First-principles data

formula & space group & system & experimental value & functional & cell volume per atom [Å^3/atom] \\
\hline
tetragonal Zr$_2$CO & P4/mmm & - & - & DFT (r2SCAN) & 12.5 \\
rhombohedral PtCr$_3$Hf$_2$ & R-3m & - & - & hybrid DFT (HSE06) & 15.1 \\
orthorhombic CuCoWTi & Pmmm & +2% strain applied along the [001] axis & - & hybrid DFT (HSE06) & 13.2 \\
ZnS & P63mc & at 5 GPa & ZnS (16-layer polytype, P63mc) at ambient pressure: volume = 19.78 Å³/atom (diffraction) & DFT-PBEsol & 18.2 \\
LuGa$_3$Al$_2$P$_6$ & P3m1 & - & - & DFT-PBEsol & 21.5 \\
tetragonal RhSrGe$_3$ & I4mm & at a pressure of 10 GPa & - & SevenNet-0 (machine-learned potential) & 18.6 \\
cubic IrLi$_2$Sb & F-43m & - & - & hybrid DFT (HSE06) & 14.8 \\
hexagonal KIBr$_2$ & P6$_3$/mmc & - & - & DFT (r2SCAN) & 48.8 \\